How well do first-principles methods describe C6H15N3O9 (P21)?

Volume: calculated: r²SCAN+rVV10 7.93 Å³/atom | lab: 8.34 Å³/atom (293 K, diffraction)